DFT results

At the PBE level, matlockite-type BaFI in P4/nmm shows a ⟨ε_∞⟩ of 3.608, a direction-averaged n(0) of 1.899 and an extraordinary minus ordinary refractive index of -0.059.

According to PBEsol, ordered Zr₀.₅Ti₀.₅ in P6̄m2 (1:1 superlattice) has a volume per atom of 20 Å³ per atom.

At the MS2 level, Li₂InAs in P4/mmm shows a DOS near E_F (about ±0.4 eV) of 0.297 states/eV per atom.

At the PET-OMat-S+D3(BJ) (machine-learned potential) level, a sheet of ordered In₀.₅Ga₀.₅S₀.₅Se₀.₅ (double layer, interlayer rotation 180°, Se at the In top site) shows a binding energy per unit area between the two layers of 0.300 J/m².

At the r²SCAN level, HgPbMg₂Se₄ in P3m1 (2:2 superlattice) shows a hole eff. mass (directional harmonic avg.) of 0.359 m0.

According to LDA, Li₄ZnFeO₄ in P3̄m1 (1:1 superlattice) has a net spin moment of 0.4 Bohr magnetons per atom.

According to LDA, CdAg in P-6m2 (3 + 3 superlattice) has a volume per atom of 18 Å³ per atom. Experiment gives CdAg (Pm-3m) a volume of 18.46 Å³/atom (diffraction).

At the PBE level, CrSiMo₂N₄ in P3̄m1 (2:2 superlattice) (remark: doubtful: it includes the strain energy of another functional's geometry) shows a formation energy from the elements of -0.2 eV per atom.